Simulation summary

Q: What does PET-OMAD-S+D3(BJ) (machine-learned potential) give for GeHfO4 (space group No. 65)?
A: The volume is 10.8 Å³/atom.
As measured, GeHfO4 (I41/a) has a volume of 10.34 Å³/atom (diffraction).

Q: What does DFT (r2SCAN) give for Ca6Te2S3Se (space group C2)?
A: The E_form is -2.21 eV per atom.

Task: estimate the AM05 result for Ti5Cu (space group No. 65) (remark: doubtful: it includes the strain energy of another functional's geometry).
Answer: E_form 0.04 eV per atom

Task: estimate the HISS result for Hf2SnS2Se4 (space group No. 156) (+1.5% equibiaxial strain in (0001)).
Answer: calculated band gap Eg 1.55 eV

Task: estimate the DFT (LDA) result for FeO4 (space group No. 121) (at a pressure of 6 GPa).
Answer: wavenumber of the lowest-lying optical phonon at the Brillouin zone centre (negative if imaginary) 122.1 cm^-1

Task: estimate the HSE06+D3(BJ) result for ordered PtS0.75Se1.25 (space group No. 156) (+3% (0001) biaxial strain, out-of-plane dimension fixed) (remark: doubtful: it relaxed to a cell whose proportions differ from the given one's by over 8%).
Answer: calculated band gap Eg 0.00 eV

Q: What does DFT (r2SCAN) give for In2AlNAs2 (space group No. 156)?
A: The E_form is -0.31 eV per atom.

Q: What does DFT (r2SCAN) give for Cu2SiSe3 (space group Imm2) (at 1 GPa)?
A: The N(E) within ~0.2 eV of EF is 0.070 states/eV per atom.

Task: estimate the DFT-PBEsol result for ordered Sn0.5Ge0.25Si0.25 (space group No. 25) (+1.5% equibiaxial strain in (001)).
Answer: N(E) within ~0.2 eV of EF 0.074 states/eV per atom, elastic strain energy 3.412 meV/atom and average in-plane stress (tensile positive) 1.282 GPa

Task: estimate the HSEsol result for MnCo2Sn3 (space group Cmmm) (remark: doubtful: it relaxed to a cell whose proportions differ from the given one's by over 8%).
Answer: net magnetization 1.19 μB per atom

Q: What does MS-PBEl give for Ti2AgAl3 (space group No. 156)?
A: The volume is 16.9 Å³/atom.

Task: estimate the r2SCAN+D3(BJ) result for Mg3InAlS6 (space group No. 160).
Answer: volume 21.7 Å³/atom

Task: estimate the DFT-PBEsol result for MgSc2O (space group R-3m).
Answer: elastic tensor component C13 37.36 GPa, elastic tensor component C33 149.9 GPa, elastic tensor component C44 30.26 GPa, free-carrier plasma energy averaged over all directions 2.776 eV, ωp (basal plane) 2.986 eV and intraband plasma frequency ωp (E ∥ c) 2.300 eV

Task: estimate the PET-MAD-S 1.6+D3(BJ) (machine-learned potential) result for CaCdSi (space group No. 216).
Answer: κl,avg (300 K) 3.673 W/m·K and average κL at 300 K (isotopically pure) 3.741 W/m·K

Task: estimate the r2SCAN-L result for HfCoNiSi3 (space group R3m) (at 2 GPa).
Answer: volume 14.3 Å³/atom

Q: What does rigid-ion Morse (force field) give for Ti3GeO8 (space group No. 12)?
A: The volume is 10.2 Å³/atom.

Task: estimate the hybrid DFT (HSE06) result for V3Al (space group No. 123) (-2.4% equibiaxial strain in (100)).
Answer: volume 13.2 Å³/atom

Task: estimate the PET-OMat-S (machine-learned potential) result for SnSe (space group No. 87) (remark: doubtful: it includes the strain energy of another functional's geometry).
Answer: E_form -0.35 eV per atom
In experiments on SnSe (Pnma), the formation enthalpy is -92 kJ/mol (298 K).

Q: What does DFT (r2SCAN) give for MgZnCdSe2Te (space group No. 1)?
A: The E_form is -0.91 eV per atom.

Task: estimate the hybrid DFT (HSE06) result for Ir3CuAl4 (space group No. 123).
Answer: bulk elastic modulus 212 GPa

Q: What does PET-OMAD-S (machine-learned potential) give for ordered Sc0.875Al0.125N (space group No. 123)?
A: The elastic tensor component C44 is 168.5 GPa, the VRH Poisson's ratio is 0.170, the longitudinal sound speed in the polycrystalline material is 9.741 km/s, the S-wave velocity of the polycrystalline material is 6.142 km/s and the θD^el is 909.4 K.

Q: What does MVS give for D022 Ni3Al?
A: The N(E) within ~0.2 eV of EF is 1.197 states/eV per atom and the average Fermi velocity is 1.939 10⁵ m/s.

Q: What does HISS give for TaVB4 (space group No. 71)?
A: The calculated band gap Eg is 0.00 eV.

Q: What does DFT (r2SCAN) give for Sc2HfSe4 (space group No. 65)?
A: The wavenumber of the lowest-lying optical phonon at the Brillouin zone centre (negative if imaginary) is 74.32 cm^-1.

Task: estimate the DFT (r2SCAN) result for Mg2CdZnO4 (space group No. 8) (+1% equibiaxial strain in (001)).
Answer: first-shell Cd bond distance (max.) 2.185 Å and strain along the (001) plane normal -1.102 %

Task: estimate the optB86b-vdW result for CdMg4S4Se (space group I-4m2) (-4.5% biaxial strain in the (110) plane).
Answer: elastic strain energy 16.85 meV/atom and average in-plane stress (tensile positive) -2.605 GPa

Task: estimate the r2SCAN+D3(BJ) result for BiSbAlS4I (space group No. 8).
Answer: E_form -0.75 eV per atom

Task: estimate the r2SCAN+rVV10 result for GaSb3SeTe5 (space group No. 6) (remark: without LO-TO splitting).
Answer: highest optical phonon frequency at Γ 187 cm^-1

Q: What does DFT (r2SCAN) give for NaLi2Bi (space group No. 160) (remark: doubtful)?
A: The direction-averaged hole mass mh (harmonic mean) is 0.202 m_e.

Q: What does rVV10 give for NbCdCl4 (space group No. 12)?
A: The volume is 26.1 Å³/atom.

Task: estimate the r2SCAN50 result for Ba5Ta4O15 (space group P-3m1) (-0.8% uniaxial strain along [1-100]).
Answer: calculated lowest direct band-gap energy E_dir 7.966 eV, elastic strain energy 0.656 meV/atom and longitudinal stress in uniaxial tension (+) or compression (−) -1.883 GPa

Q: What does hybrid DFT (HSE06) give for SrSnSSe (space group No. 123) (same cell size and shape as SrPbSSe)?
A: The calculated band gap Eg is 0.54 eV.